With HSE06+BSE, we obtain for CaSeO4 (Pmn21) a binding energy of the lowest direct exciton of 2.388 eV, an energy of the lowest bright exciton of 5.086 eV and a refractive index at 589 nm with excitons of 1.762.
Calculations on NiAg3 (Pmmm) with LDA yield a volume of 14.7 Å³/atom.
With PBEsol, we obtain for AgIn2Ga (Cm) a transverse speed of sound in a polycrystal of 1.303 km/s and an elastic Debye temperature of 158.8 K.
With HISS, we obtain for Rb2AgRhH6 (P-3m1) (remark: without LO-TO splitting) a highest zone-center phonon of 1880 cm-1.
With r2SCAN, we obtain for Mn3ZnN antiperovskite a lattice constant a of 3.956 Å, a density of 6.549 g/cm³ and a mean distance to the nearest neighbour of 2.142 Å. Measurements on it find a = 3.902 Å (295 K).
With PBEsol, we obtain for CaCd5 (P6/mmm) a formation energy of -0.19 eV/atom.
Calculations on Mg2CdZn2Se5 (I-4m2) with PBEsol yield an elastic Debye temperature of 232.8 K.
Calculations on CaIn3 (Fm-3m) with PET-OMAD-S (machine-learned potential) (remark: without LO-TO splitting) yield a highest zone-center phonon of 154 cm-1.
Calculations on Sc4Zr2ZnGaC2 (I4/mmm) with HSE03 yield a bulk modulus of 118 GPa.
With r2SCAN, we obtain for Y5Te (P4/mmm) a density of states within about 0.2 eV of the Fermi level of 1.460 states/eV per atom, a Drude plasma energy (mean over directions) of 2.467 eV, a Drude plasma energy (in the basal plane) of 2.304 eV, a Drude plasma energy (along c) of 2.766 eV, a resistivity times mean free path, ρλ (mean over directions) of 19.29 10⁻¹⁶ Ω m² and a resistivity times mean free path, ρλ (in the basal plane) of 21.05 10⁻¹⁶ Ω m².
Calculations on Na3SeF (Pm-3m) with DD-RSH-CAM yield a computed smallest direct gap of 4.396 eV.
With PET-OMat-S (machine-learned potential), we obtain for PbCdSn2Sb4 (I-4) (+0.8% equibiaxial strain in (001)) a volume of 39.4 Å³/atom.
Calculations on Ba2CuO2Cl (R-3m) with PBEsol yield a lowest optical phonon at the zone centre (negative if imaginary) of 45.63 cm⁻¹, a mean lattice thermal conductivity at 300 K of 3.217 W/(m K), a lattice thermal conductivity across the c axis at 300 K of 3.523 W/(m K), a lattice thermal conductivity along the c axis at 300 K of 2.607 W/(m K) and a mean lattice thermal conductivity at 300 K with a single isotope of each element of 3.236 W/(m K).
With rSCAN, we obtain for Cs2H2FBr3 (Fmm2) a volume of 32.2 Å³/atom.
With BLYP, we obtain for LiYSeTe (R3m) a computed band gap of 1.23 eV.
With revPBE0, we obtain for tetragonal BaO2 (ε = +1.5% along [001], all other strain components zero) a computed band gap of 4.72 eV.
With PET-OMat-S (machine-learned potential), we obtain for NbVAu2 (P4/mmm) a highest zone-centre vibration of the computed cell of 192.9 cm⁻¹ and an energy of mixing from NbAu and VAu in the P4/mmm structure of 17.02 meV/atom.
With PBEsol, we obtain for PbB2ZrS3O3 (P1) a mean electronic relative permittivity of 6.355 and a long-wavelength refractive index (mean over directions) of 2.521.
Calculations on HfTi2InC (P4/mmm) with SCAN yield a computed band gap of 0.00 eV.
With r2SCAN, we obtain for CdSiAs2 (P-4m2) a volume of 24.1 Å³/atom.
Calculations on Ga3P2As (Imm2) (at the lattice parameters of Al3P2As) with HSE06 (remark: doubtful: the k-points may have missed a band edge, or a crossing of bands) yield a computed band gap of 2.22 eV.
With HSE06, we obtain for GeSiO4 (I-4) a computed band gap of 6.78 eV.
With r2SCAN, we obtain for YCuOSe (P4/nmm) (at 10 GPa) a static dielectric constant of 14.6.
Calculations on NaAg3Br3I (Cm) with r2SCAN yield a density of 4.530 g/cm³, a mean distance to the nearest neighbour of 2.733 Å, a lattice constant a of 8.927 Å, a lattice constant b of 9.158 Å, a lattice constant c of 7.686 Å and a β of the conventional cell of 123.7 °.